| compound | space group | case | theory | remark | result | experimental value |
|---|---|---|---|---|---|---|
| CuAu-ordered InGaP2 | P-4m2 | - | PET-OMAD-S (machine-learned potential) | - | formation energy -0.28 eV atom⁻¹ | - |
| InAuPtSn | P3m1 | - | PET-MAD-S 1.6 (machine-learned potential) | - | elastic tensor component C44 33.53 GPa; ν_VRH 0.362; longitudinal acoustic velocity (polycrystalline average) 3.224 km s⁻¹; S-wave velocity of the polycrystalline material 1.500 km s⁻¹; Θ_D (elastic) 180.9 K | - |
| NaYS₂ | R3̄m | - | GGA-PBEsol | - | atomic volume 22.1 Å3/atom | volume = 22.49 Å³/atom (302 K, diffraction) |
| wurtzite ZnS | - | biaxial ε_∥ = -2%, (0001) plane | r²SCAN | - | electron effective mass m* 0.20 m₀ | unstrained ZnS (P63mc): electron mass = 0.28 m_e (experimental value quoted from Madelung's 1992 compilation) |
| marcasite-type RuAs₂ | - | biaxial ε_∥ = -1.5%, (100) plane | GGA-PBEsol | - | wavenumber of the lowest-lying optical phonon at the Brillouin zone centre (negative if imaginary) 128.2 cm^-1; mean phonon thermal conductivity κ_ph at a temperature of 300 K 38.49 W/mK; average κ_L at room temperature (isotopically pure) 40.76 W/mK | unstrained RuAs2 (Pnnm): thermal conductivity = 16 W/(m K) (polycrystal, 295 K, laser flash) |
| TiSiC₂ | R3m | - | WC | - | directionally averaged hole effective mass (harmonic mean) 1.362 m₀ | - |
| D019 Ni₃Sn | - | - | r²SCAN | doubtful | electronic density of states near the Fermi level (within about 0.2 eV) 0.569 states/eV per atom | - |
| ZrIn₃N₄ | Pm3̄m | - | GGA-PBEsol | - | atomic volume 12.7 Å3/atom | - |